First-principles data

Calculations on Hf3Br2Cl4 in No. 156 with HSE06+D3 yield a cell volume per atom of 22 A^3/atom.
With HSE06, we obtain for Sc2Pd2Pb in No. 127 (+3% (110) biaxial strain, out-of-plane dimension fixed) an electronic density of states near the Fermi level (within about 0.2 eV) of 0.407 states/eV per atom, a strain energy of 22.52 meV per atom and a mean in-plane stress (negative in compression) of 5.652 GPa.
Calculations on Ag in Fm-3m with r2SCAN yield a v_t (polycrystal) of 1.688 km/s and an elastic Debye temperature θ_D of 219.0 K. As measured, Ag (Fm-3m) has a transverse speed of sound of 1.61 km/s (isotropic) and a Debye temperature of 226 K.
Calculations on Nb3IrPdIn3 in P-6 with r2SCAN yield a cell volume per atom of 19 A^3/atom.
Calculations on W2MoSiC4 in No. 156 (-3% biaxial strain parallel to (0001)) with PBEsol yield a cell volume per atom of 11 A^3/atom.
With SevenNet-l3i5 (machine-learned potential), we obtain for SbRhF6 in R-3 a G_H of 16.74 GPa, a Hill Young's modulus E_H of 39.62 GPa, an elastic stiffness constant C11 of 38.20 GPa, an elastic stiffness constant C12 of -1.42 GPa, an elastic stiffness constant C13 of 20.75 GPa and an elastic stiffness constant C33 of 55.09 GPa.
With revPBE0, we obtain for ZnInAlTe4 in No. 82 a calculated band gap of 2.6 eV.
Calculations on Mg2Pt4AlGa3 in No. 25 with PBEsol yield a cell volume per atom of 17 A^3/atom.
With r2SCAN, we obtain for MgCu2In2S5 in Cm a cell volume per atom of 22 A^3/atom.
Calculations on VZn5Ag2 in No. 139 with HSEsol yield a calculated band gap of 0.0 eV.
Calculations on Th4N2Bi2SO in C222 (+1% biaxial strain in the (100) plane) with HSE06 yield a cell volume per atom of 24 A^3/atom.
With PBEsol+SOC, we obtain for CrAsS4 in No. 12 (relaxed from C2) (remark: doubtful: it includes the strain energy of another functional's geometry) a ΔE relative to C2/m (form 1) of 0.020 meV per atom.
Calculations on Cu5In2Sn2 in No. 164 (at 0.5 GPa) with PBEsol (remark: doubtful: the average over energy may be far from the value at the Fermi level itself, and can even change the other way) yield an electronic density of states near the Fermi level (within about 0.2 eV) of 0.347 states/eV per atom.
With optPBE-vdW, we obtain for C7H7BrN2S in No. 2 (at 3 GPa) a cell volume per atom of 10 A^3/atom. When C7H7BrN2S (P-1) at ambient pressure is measured, the volume is 11.90 Å³/atom (100 K, diffraction).
With PBEsol, we obtain for CsKTeF6 in No. 149 (shear strain of +3.6% between the [0001] and [11-20] directions) a strong-absorption edge at α = 10 × 10⁴ cm⁻¹ of 4.295 eV, a spectral reflectance at 589 nm of 5.592 %, a real refractive index (589 nm) of 1.619, an extinction coefficient κ (λ = 589 nm) of 0.000, a real refractive index (193 nm) of 1.639 and an extinction coefficient κ (λ = 193 nm) of 0.001.
With HSE06, we obtain for V2RhPt in No. 65 a calculated band gap of 0.0 eV.
With r²SCAN+D3(BJ), we obtain for SeO2 in P42/mbc (-3.6% uniaxial strain along [100]) a strong-absorption edge at α = 10 × 10⁴ cm⁻¹ of 4.374 eV, a spectral reflectance at 589 nm of 13.44 %, a real refractive index (589 nm) of 2.158, an extinction coefficient κ (λ = 589 nm) of 0.000, a real refractive index (193 nm) of 1.970 and an extinction coefficient κ (λ = 193 nm) of 1.250. Experimentally, unstrained SeO2 (P42/mbc) has a refractive index of 1.76 (at 589 nm).
With CHGNet 0.3.0+D3(BJ) (machine-learned potential), we obtain for C2N2S in No. 61 (remark: doubtful: it relaxed to a cell whose proportions differ from the given one's by over 8%) a cell volume per atom of 17 A^3/atom. In the lab, it shows a volume of 18.88 Å³/atom (diffraction).
Calculations on VMnIrNi in No. 47 with N12 (remark: doubtful: it includes the strain energy of another functional's geometry) yield a formation energy from the elements of -0.3 eV/atom.
Calculations on ScSe in No. 194 with PET-OMat-S (machine-learned potential) yield a G_H of 41.06 GPa, a Hill Young's modulus E_H of 105.5 GPa, an elastic stiffness constant C11 of 115.5 GPa, an elastic stiffness constant C12 of 42.97 GPa, an elastic stiffness constant C13 of 75.74 GPa and an elastic stiffness constant C33 of 137.7 GPa.
With r2SCAN, we obtain for VMo2TaTe8 in No. 156 a calculated band gap of 0.0 eV.
Calculations on TiIrGe in P-62m with HSE06 (remark: without LO-TO splitting) yield a maximum zone-center phonon frequency (no LO-TO splitting) of 308 cm⁻¹.
Calculations on Pb3Be2S5 in No. 12 with HSE06 yield a calculated minimum direct band gap of 1.504 eV.
Calculations on a 2D sheet of GeInGaTe4 (same cell size and shape as GeBiGaTe4) with PBEsol yield an electronic density of states near the Fermi level (within about 0.2 eV) of 0.292 states/eV per atom.